Computed values

Crystal, Symmetry, System, Method, Remark, Result, observed
BiNbO4, #65, -, DFT (r2SCAN), -, calculated Eg^dir 1.676 eV, "BiNbO4 (P-1): optical gap = 3.36 eV (at an unstated temperature, by diffuse reflectance, on a polycrystal)"
Ce3ZrO8, #12, "(100) biaxial strain, ε = -1.5%", DFT-PBEsol, -, lattice parameter a 12.63 Å; lattice constant b 3.716 Å; c lattice constant 6.414 Å; ρ_calc 7.156 g/cm^3; average nearest-neighbor distance 2.249 Å; shortest bond length from O to its first coordination sphere 2.181 Å, -
cubic perovskite SrTiO3, -, cell parameters taken from BaTiO3, HSEsol, -, calculated bandgap energy 3.1 eV, unstrained SrTiO3 (Pm-3m): band gap = 3.2 eV (298 K)
NaInS2, #166, "(0001) biaxial strain, ε = +1.2%", DFT (LDA), -, strain energy per atom 2.411 meV/atom; mean in-plane stress (negative in compression) 1.567 GPa, -
Ba3Zr3Sn2C2, #115, -, TPSS, -, average DOS within approximately ±0.2 eV of the Fermi level 0.608 states/eV per atom, -
NiPt6Si, #123, -, SevenNet-0 (machine-learned potential), -, mean atomic volume 15 Å3/atom, -
Ba2SrTi3O9, #38, -, rigid-ion Morse (force field), doubtful, bulk modulus B 164 GPa, -
Pb2CuH6, #139, -, DFT (LDA), -, DOS at the Fermi level 0.144 states/eV per atom, -
cubic PbHfO3, -, -, TPSS, -, calculated Eg^dir 2.466 eV, "PbHfO3 (perovskite, Pbam): band gap = 3.4 eV (optical measurement)"
orthorhombic CaCl2, #58, "(010) biaxial strain, ε∥ = +2.4%, ε⊥ = 0", DFT-PBE, without LO-TO splitting, highest optical phonon frequency at Γ 225 cm⁻¹, -
cubic perovskite CsPbBr3, -, -, GW (G₀W₀@PBE), -, calculated Eg^dir 2.631 eV, -
Ir2PdNiGe4, Pm, -, rSCAN, -, average DOS within approximately ±0.2 eV of the Fermi level 0.210 states/eV per atom, -